* β-lead monoxide (No. 57): optB88-vdW (remark: doubtful: it relaxed to a cell whose proportions differ from the given one's by over 8%) bulk modulus 33 GPa [lab value: bulk modulus 23 GPa (massicot, compression)]
* Cu2ZnGeS3Te (Cm), P1 order with 50% unlike pairs: DFT (r2SCAN) volume 20.5 Å³ per atom
* Cu2InSn (Pmmn), started as Pmmn: PET-OMat-S (machine-learned potential) shear modulus (Hill average) 20.66 GPa, Young's modulus (Hill average) 56.47 GPa, Poisson's ratio (Hill average) 0.366, longitudinal speed of sound in a polycrystal 3.548 km/s, transverse speed of sound in a polycrystal 1.629 km/s, elastic Debye temperature 204.0 K
* SnPbSeTe (No. 129), -1.5% (001) biaxial strain: TASK (remark: doubtful) refractive index at 589 nm 4.062, extinction coefficient at 589 nm 3.068
* TiMn$_{2}$B$_{4}$ (No. 71): DFT (PBEsol) net magnetic moment 0.53 μB per atom
* NbSn4S8Se2 (P3m1): mBEEF (remark: doubtful: it includes the strain energy of another functional's geometry) formation energy -0.48 eV per atom
* In$_{5}$AuAlN$_{7}$ (No. 160): DFT (r2SCAN) density of states within about 0.4 eV of the Fermi level 0.203 states/eV per atom
* Al$_{2}$SeSCl$_{2}$ (No. 6), ε_[010] = +1.2%, uniaxial: DFT (LDA) calculated smallest direct gap 3.298 eV
* La$_{5}$AuS$_{8}$ (No. 82): DFT (PBEsol) formation energy -1.93 eV per atom
* titanium orthosilicate (No. 88), ε_[110] = +4.5%, uniaxial: DFT (PBEsol) calculated band gap 2.36 eV
* HfZr2SiC4 (P3m1), at 2.5 GPa: DD-RSH-CAM calculated smallest direct gap 1.534 eV
* SbNiO$_{3}$ (No. 62): DFT (r2SCAN) (remark: not the ground state) net magnetic moment 0.37 μB per atom
* Nb$_{8}$Mn (No. 139): MACE-MPA-0 (machine-learned potential) volume 17.4 Å³ per atom
* Nb3W5 (Im-3m): hybrid DFT (HSE06) formation energy -0.05 eV per atom
* B2 uranium antimonide: DFT (r2SCAN) elastic constant C12 60.43 GPa, elastic constant C44 29.17 GPa, largest spin moment on one atom 2.720 μB, Poisson's ratio (Hill average) 0.336, longitudinal speed of sound in a polycrystal 3.276 km/s, transverse speed of sound in a polycrystal 1.628 km/s [lab value: USb (NaCl type, Fm-3m): ordered moment 2.8 μB (for U)]
* tantalum digermanide (No. 62), lattice parameters set to MoGe$_{2}$ values: MACE-MPA-0 (machine-learned potential) shear modulus (Hill average) 102.4 GPa, Young's modulus (Hill average) 264.4 GPa, Poisson's ratio (Hill average) 0.291, longitudinal speed of sound in a polycrystal 5.574 km/s, transverse speed of sound in a polycrystal 3.027 km/s, elastic Debye temperature 397.8 K
* LiAu$_{2}$Al (No. 225): DFT (PBEsol) volume 15.1 Å³ per atom
* TaNbZn4Tl2 (P4/mmm), +1% biaxial strain in the (110) plane: DFT (r2SCAN) density of states within about 0.4 eV of the Fermi level 0.267 states/eV per atom, energy relative to the unstrained cell 2.230 meV/atom, mean in-plane stress, positive in tension 2.261 GPa
* TiTa2Al2 (P4/mbm): optB88-vdW volume 16.9 Å³ per atom
* TaWMoS$_{6}$ (No. 8), -1% (001) biaxial strain: r²SCAN+D3(BJ) volume 17.9 Å³ per atom
* CO2 (Cc): DFT (r2SCAN) calculated band gap 7.89 eV
* SnGe$_{2}$Si$_{2}$ (No. 44), ε_[100] = +3%, uniaxial: DFT (PBEsol) density of states within about 0.2 eV of the Fermi level 0.051 states/eV per atom, energy relative to the unstrained cell 6.865 meV/atom, uniaxial stress, positive in tension 3.098 GPa
* RuTi$_{2}$O$_{6}$ (No. 149), +1.5% (0001) biaxial strain: DFT (PBEsol) net magnetic moment 0.22 μB per atom
* CsAlS2 (C2/c): DFT (LDA) volume 28.1 Å³ per atom
* L12 Fe$_{3}$Ga (No. 221), ε_[110] = +1%, uniaxial: SCAN calculated band gap 0.00 eV
* Ru$_{3}$Pd$_{3}$Al$_{5}$Sn (No. 35), -0.5% (001) biaxial strain: DFT (PBEsol) volume 14.1 Å³ per atom
* Mn4FePd3 (Pmmm): SevenNet-l3i5 (machine-learned potential) bulk modulus 160 GPa
* ThMn$_{2}$Si$_{2}$ (No. 139), FM configuration: DFT (PBEsol) volume 16.0 Å³ per atom [lab value: ThMn2Si2 (I4/mmm): volume 16.70 Å³/atom (diffraction)]
* Li$_{2}$MgGeTe$_{4}$ (No. 82): WC calculated band gap 1.08 eV
* Mg$_{2}$TaN$_{3}$ (No. 15), ε_[010] = -1.5%, uniaxial: mBEEF hole mass (harmonic mean over directions) 0.605 m_e, energy relative to the unstrained cell 1.184 meV/atom, uniaxial stress, positive in tension -1.815 GPa
* Gd2O3 (P-4m2): DFT (PBEsol) volume 15.9 Å³ per atom [lab value: Gd2O3 (Ia-3): volume 15.80 Å³/atom (293 K, diffraction)]
* ZnAu$_{2}$Ga (No. 194), at a pressure of 2.5 GPa: DFT (r2SCAN) volume 17.1 Å³ per atom